Task: estimate the DFT-r2SCAN result for silicon carbide in I2$_{1}$2$_{1}$2$_{1}$, #24.
Answer: wavenumber of the lowest-lying optical phonon at the Brillouin zone centre (negative if imaginary) 252.0 cm⁻¹

Task: estimate the DFT-HSE06 result for InNaH$_{4}$ in Cmcm, #63 (remark: doubtful: it includes the strain energy of another functional's geometry).
Answer: E$_{f}$ 0.00 eV/atom

Task: estimate the DFT-HSE06 result for SnHfS$_{2}$Te$_{2}$ in P3m1, #156.
Answer: DOS within ~0.2 eV of E$_{F}$ 0.335 states/eV per atom

Q: What does AM05 give for CuAu$_{2}$SbSe$_{4}$ in I$\bar{4}$2m, #121 (at 2 GPa)?
A: The DOS within ~0.2 eV of E$_{F}$ is 0.448 states/eV per atom.

Task: estimate the PET-MAD-S 1.6 (machine-learned potential) result for Ti5NbC3N3 in P3m1.
Answer: wavenumber of the lowest-lying optical phonon at the Brillouin zone centre (negative if imaginary) 106.4 cm⁻¹

Task: estimate the LC-ωPBE result for barium disulfide in Immm, #71.
Answer: computed VBM–CBM gap 7.27 eV
In experiments on BaS2 (C2/c), the band gap is 2.7 eV (film, 295 K, optical transmission).

Q: What does DFT-r2SCAN give for La2ZnO2 in I4/mmm?
A: The volume is 22.0 Å³ per atom.

Task: estimate the SevenNet-l3i5 (machine-learned potential) result for CuPdRbCsCl$_{6}$ in I$\bar{4}$m2, #119.
Answer: volume 27.6 Å³ per atom

Task: estimate the DFT-PBEsol result for Ti4CN3 in P2/m.
Answer: Debye characteristic temperature from elastic data 855.4 K

Task: estimate the LDA+U result for VClBr$_{3}$ in Pmn2$_{1}$, #31.
Answer: computed VBM–CBM gap 0.00 eV

Task: estimate the DFT-PBEsol result for Zn$_{3}$Cd$_{2}$S$_{3}$Se$_{2}$ in Imm2, #44.
Answer: hole effective mass (harmonic mean over directions) 0.287 m_e, VRH shear modulus G 24.31 GPa, Hill-averaged Young's modulus 64.97 GPa, Voigt-Reuss-Hill Poisson ratio ν$_{VRH}$ 0.336 and speed of sound (longitudinal, polycrystalline) 4.450 km/s

Q: What does DFT-r2SCAN give for YSH in P6$_{3}$/mmc, #194 (at the lattice parameters of CeSH)?
A: The wavenumber of the lowest-lying optical phonon at the Brillouin zone centre (negative if imaginary) is 94.98 cm⁻¹.